According to PBEsol, the (100) surface of Li₂CaSiO₄ (I4̄2m, #121) (film thickness 12.6 Å) has an ionization energy of 6.91 eV.
According to rev-vdW-DF2, the point defect Mo_Se× in NbMoS₂Se₂ (P6̄m2, #187) (24-atom simulation cell) has a density of states within about 0.4 eV of the Fermi level of 0.463 states/eV per atom.
At the PBEsol level, Fe substituting for Ga in chalcopyrite InGaP2 (I-42d) (1 in 8) (remark: doubtful: the moment doesn't fit the electron count, so bands are partly filled on this k-mesh) shows a net spin moment of the cell of 3.593 μB and a largest spin moment on one atom of 2.620 μB.
At the PBEsol level, a (110) surface slab of ZnSe (about 10 Å thick, with oxygen in place of the outermost selenium) shows a computed band gap of 0.41 eV.
According to r2SCAN+SOC, a (100) surface slab of ThAgPO (≈8-Å-thick layer, indices in the ordered crystal's lattice basis) has a computed band gap of 0.18 eV.
At the PBEsol level, the (112̄0) surface of Be₃HgS₂Se₂ (R3m, #160) (film thickness 7.3 Å) shows a mean distance to the nearest neighbour of 2.157 Å, a distance between the film's outermost nuclei of 7.039 Å and a shortest distance between two atoms of 2.020 Å.
According to r2SCAN, Pt₂Au (C2/c, #15) has a density of 20.33 g/cm³, a mean distance to the nearest neighbour of 2.798 Å, a lattice constant a of 4.907 Å, a lattice constant b of 8.515 Å, a lattice constant c of 4.849 Å and a β of the conventional cell of 108.8 °.
According to PBE, the point defect Va_C× (next to 6 Ta) in ordered Ta₀.₇₅Nb₀.₂₅C (P4/mmm, #123) (32-atom simulation cell) has a mean outward shift of the defect site's first shell of neighbours of 0.039 Å and a largest shift of a host atom of 0.045 Å.
According to PBEsol, GaAlNP (P3m1) has a bulk modulus of 118 GPa.
At the MACE-MPA-0 (machine-learned potential) level, the (110) surface of MnFe₂Ni₃ (Pmmm, #47) (film thickness 4.0 Å) shows a surface energy of 1.78 J/m2.
In experiments on bulk ZnS (zinc blende, F-43m), the band gap is 3.7 eV. At the LDA level, the (110) surface of cubic ZnS (film thickness 5.7 Å) shows a computed smallest direct gap of 2.305 eV.
At the PBEsol level, the (100) surface of ordered VSe₀.₅S₀.₅ (Pmmn, #59) (film thickness 8.0 Å) shows a surface energy of 1.23 J/m2.
According to r2SCAN, the (110) surface of BSbO₄ (I4₁/amd, #141) (film thickness 4.4 Å) has a surface energy of 1.33 J/m2.
According to PBE, the (112̄0) surface of Zr₂PtNiSn₂ (R3m, #160) (film thickness 4.4 Å) has a surface energy of 1.57 J/m2.
At the PBE level, the (112̄0) surface of ordered LiTa₀.₅Nb₀.₅O₃ (R3̄, #148) (film thickness 10.4 Å) (remark: doubtful: the cells may differ in a second way, such as a distortion that only some of them made, so their differences needn't come from the stated change) shows an ionization energy of 6.83 eV.
According to r2SCAN+D3(BJ), an atomically thin sheet of 3R-MoS₂ (layer count 1) has an energy of formation of -0.98 eV/atom.
Experiment gives SrPd2P2 (I4/mmm) a band gap of 0 eV (a metal, no gap). According to r2SCAN, SrPd2P2 (I4/mmm) has a computed band gap of 0.00 eV.
According to PBE, VPdNi (Imm2, #44) has a volume of 13.0 Å³/atom.
At the PBE+D4 level, the point defect N_O in SiO₂ (I4₁/amd, #141) (dopant: N, 5%) shows a net spin moment of the cell of 1 μB and a largest spin moment on one atom of 0.886 μB.
Measurements on MgZn3O4 (alloy, P63mc) find a band gap of 3.83 eV (film, optical absorption). According to r2SCAN, MgZn3O4 (Cm) has a computed band gap of 1.82 eV.
According to WC, the (100) surface of Zr5CN4 (C2/m) (18.7 Å film) has a work function of 3.15 eV.
According to PBEsol, Ta₂NbGe₆ (C222, #21) has a density of states within about 0.2 eV of the Fermi level of 0.394 states/eV per atom.
According to LDA, a neutral Cd vacancy (site 2 of 7) in Cd7S5Te2 (R3m) (42-atom cell) has a mean outward shift of the defect site's first shell of neighbours of -0.180 Å and a largest shift of a host atom of 0.511 Å.
When Ag (Fm-3m) is measured, a = 4.085 Å. At the LDA level, fcc Ag shows a lattice constant a of 4.004 Å.
According to PBE, TiCu (P-6m2) has a density of states within about 0.2 eV of the Fermi level of 1.085 states/eV per atom and a mean Fermi velocity of 2.904 10⁵ m/s.
According to HSE06, the (001) surface of rock-salt CsBr (Fm3̄m, #225) (film thickness 3.6 Å) has an electron affinity of 1.17 eV.
At the PBEsol level, a neutral In vacancy in hexagonal InGaO3 (P63/mmc) (30-atom cell) shows a mean outward shift of the defect site's first shell of neighbours of 0.249 Å and a largest shift of a host atom of 0.250 Å.
At the PET-OMat-S (machine-learned potential) level, CoMnP₂ (Pmn2₁, #31) shows an energy of formation of -0.64 eV/atom.
At the PBEsol level, the (112̄0) surface of ScInO₃ (R3c, #161) (film thickness 10.8 Å) shows a computed smallest direct gap of 2.106 eV.
Experiment gives Ni2CuAl (alloy, Pm-3m) a formation enthalpy of -155.6 kJ/mol (high-temperature direct reaction calorimetry). According to PBE, Ni₂CuAl (Pmm2, #25) (remark: doubtful: it includes the strain energy of another functional's geometry) has an energy of formation of -0.26 eV/atom.
According to LDA, the point defect Hf_Zr in cubic BaZrO₃ (Pm3̄m, #221) (substitution level 1/7) has a lattice constant a of 4.156 Å, a mean distance from the doped site to its 6 nearest neighbours of 2.063 Å and a change in volume per atom of -0.351 %.
According to PBE+D3(BJ), Sn₂Pt₂S₂SbSe₅ (Cm, #8) (distant pair) has a shortest distance between the two Sb atoms of 6.181 Å.